DFT-LDA gives PdC2 [Pa-3] an energy of formation of 1.17 eV per atom.

DFT (r2SCAN) gives In3Al2N2P3 [R3m] (+2.4% uniaxial strain along [1-100]) an energy relative to the unstrained cell of 3.921 meV/atom and a uniaxial stress, positive in tension of 2.869 GPa.

SevenNet-l3i5 (machine-learned potential) gives Ba2Sn3O8 [C2/m, monoclinic] an energy of formation of -2.07 eV per atom.

DFT-LDA predicts that cubic Hf3N4 [I-43d] (remark: doubtful: it includes the strain energy of another functional's geometry) has an energy of formation of -1.96 eV per atom.

r2SCAN+D3(BJ) gives LiH3O2 [C2/m, monoclinic] a volume of 7.3 Å³ per atom. When LiH3O2 (C2/m) is measured, the volume is 7.59 Å³/atom (diffraction).

vdW-DF3-opt1 gives B19 TiPt [Pmma, orthorhombic] (uniaxial [001] strain of +4.5%) a lowest optical phonon at the zone centre (negative if imaginary) of 57.75 cm⁻¹.

DFT (PBEsol) predicts that Ta2WCN2 [Pm, monoclinic] has an energy of formation of -0.76 eV per atom.

DFT (r2SCAN) gives Ti3VC3N [R3m, rhombohedral] a density of states within about 0.2 eV of the Fermi level of 0.320 states/eV per atom.

hybrid DFT (HSE06) predicts that BaRuZnGe2 [I-4m2, tetragonal] has an energy of formation of -0.32 eV per atom.

r2SCAN+D3(BJ)-ATM gives ordered In0.2Al0.8Sb [I-4m2, tetragonal] (under biaxial strain of -2.4% in the (001) plane) a static permittivity of 12.1.

optPBE-vdW predicts that WMoRu2 [Pmmm] (on the lattice of WMoPt2) has a calculated band gap of 0.00 eV.

DFT (PBEsol) gives RbBaP [F-43m, cubic] a shear modulus (Hill average) of 10.02 GPa, a Young's modulus (Hill average) of 26.47 GPa, an elastic constant C11 of 46.47 GPa, an elastic constant C12 of 13.69 GPa and an elastic constant C44 of 7.13 GPa.

DFT (PBEsol) gives YRh2PtB [P4/mmm, tetragonal] a volume of 14.6 Å³ per atom.

r2SCAN+rVV10 predicts that Y2Rh2In [Immm, orthorhombic] has a density of states within about 0.2 eV of the Fermi level of 0.576 states/eV per atom.

DFT (r2SCAN) gives Au2SbAsS4 [P1] (-3% biaxial strain in the (010) plane) a static permittivity of 21.0.

DFT (r2SCAN) gives Ba2In6BiSb [Amm2, orthorhombic] an energy of formation of -0.45 eV per atom.